Computed values

At the DFT (PBEsol) level, TiSi2 in Fm-3m shows an average volume per atom of 16.9 Å³/atom. In experiments on TiSi2 (Fddd), the volume is 14.14 Å³/atom (diffraction).
At the DFT (PBEsol) level, Ge2Si3 in No. 12 (+1% biaxial strain in the (001) plane) shows an electron effective mass of 0.26 m0.
According to mBJ, ZnMg2PAs in No. 156 has an electron effective mass of 0.26 m0.
At the MACE-MPA-0 (machine-learned potential) level, MnSe in No. 194 (+1.2% biaxial strain in the (11-20) plane) (remark: not the ground state) shows an average volume per atom of 20.4 Å³/atom. In the lab, unstrained MnSe (P63mc) shows a volume of 24.70 Å³/atom (diffraction).
According to r2SCAN meta-GGA, RuWN2 in No. 194 has an electronic density of states near the Fermi level (within about 0.2 eV) of 0.755 states/eV per atom.
According to rev-vdW-DF2, W2SeTe3 in No. 156 has a density of 9.502 g/cm³, a ⟨dNN⟩ of 2.677 Å, an a of 3.476 Å, a c-axis length of 13.86 Å and a mean W-site bond distance (CN = 6) of 2.691 Å.
According to rigid-ion Morse (force field), Zn5MgO6 in No. 146 has a Hill shear modulus of 37.44 GPa, a Hill-averaged Young's modulus of 103.4 GPa, an elastic stiffness constant C11 of 205.3 GPa, an elastic stiffness constant C12 of 135.5 GPa, an elastic stiffness constant C13 of 117.7 GPa and an elastic stiffness constant C33 of 166.7 GPa.
According to DFT (PBEsol), B11 AgTi (+1.5% uniaxial strain along [100]) has a min. optical phonon freq. at Γ (imag. as negative) of 98.53 cm⁻¹.
At the DFT (PBE) level, Mo3W in No. 166 (-2.4% uniaxial strain along [1-100]) shows an a of 8.812 Å, a c-axis length of 2.772 Å, a density of 12.42 g/cm³, a ⟨dNN⟩ of 2.686 Å, a shortest center-to-vertex distance in the W coordination polyhedron of 2.686 Å and a longest W–X distance (X = first-shell neighbor) of 2.772 Å.
According to HSE06@PBE, CdPbRb2Cl6 in No. 123 (on the lattice of Cs2PbCdCl6) has a calculated direct band gap of 3.078 eV.
According to PET-MAD-S 1.6 (machine-learned potential), tetragonal WO3 in No. 129 (remark: without LO-TO splitting) has a highest phonon wavenumber at q = 0 (without LO–TO splitting) of 1023 cm⁻¹.
At the DFT (PBE) level, tetragonal WSi2 in I4/mmm (-0.75% uniaxial strain along [100]) shows an electronic density of states near the Fermi level (within about 0.2 eV) of 0.092 states/eV per atom, an E_strain of 0.920 meV per atom and an applied uniaxial stress (σ > 0 for tension) of -2.871 GPa.
At the DFT (PBEsol) level, ZrTi5CrN7 in No. 107 (+1.2% shear strain between [001] and [100]) shows a ⟨dNN⟩ of 2.054 Å, a shortest center-to-vertex distance in the Ti coordination polyhedron of 1.962 Å and a longest Ti–X distance (X = first-shell neighbor) of 2.313 Å.
At the DFT (PBE) level, AlGa4P5 in No. 82 shows an average volume per atom of 20.9 Å³/atom.
At the revPBE level, AlBiSb2 in No. 115 shows a min. optical phonon freq. at Γ (imag. as negative) of 42.46 cm⁻¹.
At the PBE+D3(BJ) level, Mo2S3Se in No. 156 (-0.5% uniaxial strain along [11-20]) shows an E_strain of 0.335 meV per atom and an applied uniaxial stress (σ > 0 for tension) of -1.056 GPa.
At the optB88-vdW level, a 2D form of Al2SeS shows a valence band maximum below the vacuum level of 6.26 eV.
According to PET-OMAD-S (machine-learned potential), MoWCr2N4 in No. 156 has an average volume per atom of 8.9 Å³/atom.
According to PET-OMat-S (machine-learned potential), Sn2NiCu5 in No. 38 has a min. optical phonon freq. at Γ (imag. as negative) of 79.43 cm⁻¹.
According to DFT (PBE), LiFeP2O7 in P21 (-3% uniaxial strain along [001]) (remark: not the ground state) has a largest local magnetic moment (spin contribution) of 4.080 μB, an E_strain of 3.512 meV per atom and an applied uniaxial stress (σ > 0 for tension) of -2.829 GPa. Measurements on unstrained LiFeP2O7 (P21) find an ordered moment of 4.6 μB (for Fe, at 1.5 K).
At the r2SCAN meta-GGA level, Al4In2NP5 in No. 8 (+0.75% uniaxial strain along [100]) shows an average volume per atom of 20.2 Å³/atom.
According to DFT (PBE), AlGa3P4 in No. 38 (+2% biaxial strain in the (001) plane, other dimensions held) has a directional harmonic mean hole mass ⟨1/mh*⟩⁻¹ of 0.212 m0, an E_strain of 8.949 meV per atom and a ⟨σ∥⟩ (tension positive) of 3.291 GPa.
According to DFT (PBE), grattarolaite (Fe3PO7) in R3m has an average volume per atom of 12.2 Å³/atom. Experimentally, Fe3PO7 (R3m) has a volume of 11.54 Å³/atom (diffraction).
According to r2SCAN meta-GGA, TiSiO4 in No. 113 has a directional harmonic mean hole mass ⟨1/mh*⟩⁻¹ of 1.888 m0.